{"formula": "TiSnTeSSe2", "case": "sheet, +1% biaxial strain in its plane", "xc": "HSE06", "remark": "doubtful: the step to a band edge, which was taken from another method's bands, may not hold here", "calculated band gap [eV]": 0.33}
{"formula": "Sc₂O₃", "sg": "R3̄c", "case": "at 2 GPa", "xc": "BLYP", "calculated band gap [eV]": 4.26, "measured": "Sc2O3 (Ia-3) at ambient pressure: band gap = 5.7 eV"}
{"formula": "monoclinic KO₃Cl", "sg": "P2₁/m", "case": "+1.5% shear strain between [100] and [010]", "xc": "r²SCAN0", "calculated band gap [eV]": 8.23, "measured": "unstrained KO3Cl (P21/m): band gap = 8.0 eV (reflection and photoemission yield spectra)"}
{"formula": "ordered Si₀.₅Ge₀.₅", "sg": "Pmm2", "xc": "GFN1-xTB (tight binding)", "calculated band gap [eV]": 0.24, "measured": "Si0.5Ge0.5 (alloy, amorphous): optical gap = 1.45 eV (film, hydrogenated a-Si,Ge:H, about 50 at.% Ge, glow discharge, Tauc plot)"}
{"formula": "ordered PtNiGe₀.₅Si₁.₅", "sg": "Pm", "case": "-1.5% uniaxial strain along [100]", "xc": "PBE", "calculated band gap [eV]": 0.00}
{"formula": "3R-WS2", "sg": "R3m", "xc": "rev-vdW-DF2", "calculated band gap [eV]": 1.00, "measured": "optical gap = 2.07 eV (3R)"}
{"formula": "zinc blende AlSb", "xc": "PBE", "calculated band gap [eV]": 1.22, "measured": "band gap = 1.58 eV (indirect)"}
{"formula": "MgTe", "sg": "Fm3̄m", "xc": "PBEsol+SOC", "remark": "doubtful: the gap is so narrow that the bands may be crossed or inverted", "calculated band gap [eV]": 0.11, "measured": "MgTe (zincblende, F-43m): band gap = 3.4 eV (direct, low temperature)"}
{"formula": "MoReS₂Se₂", "sg": "Cm", "case": "-0.8% biaxial strain in the (100) plane", "xc": "PBE+D3(BJ)", "calculated band gap [eV]": 0.00}
{"formula": "ordered Ga₀.₅In₀.₅N", "sg": "P4/mmm", "case": "on the lattice of ScInN2", "xc": "r2SCAN", "calculated band gap [eV]": 0.00, "measured": "Ga0.5In0.5N (alloy, wurtzite, P63mc): band gap = 1.75 eV (film, 295 K, optical absorption)"}
{"formula": "KGdIr₂S₆", "sg": "P4/mmm", "xc": "PBEsol+U", "calculated band gap [eV]": 0.00}
{"formula": "Pb₃ZrTi₂O₉", "sg": "Cmm2", "xc": "HSEsol", "calculated band gap [eV]": 3.48}
{"formula": "TiNb₅CN₅", "sg": "P3m1", "case": "at 8 GPa", "xc": "PW91", "calculated band gap [eV]": 0.00}
{"formula": "Heusler TiNi2Ga", "sg": "Fm-3m", "xc": "PBEsol", "calculated band gap [eV]": 0.00}
{"formula": "SnPtS₂Se₂", "sg": "P3m1", "case": "+1.12% shear strain between [11-20] and [0001]", "xc": "HSE06", "calculated band gap [eV]": 0.46}
{"formula": "SrZrO₃", "sg": "Cmcm", "xc": "HSE06@PBE", "calculated band gap [eV]": 5.37}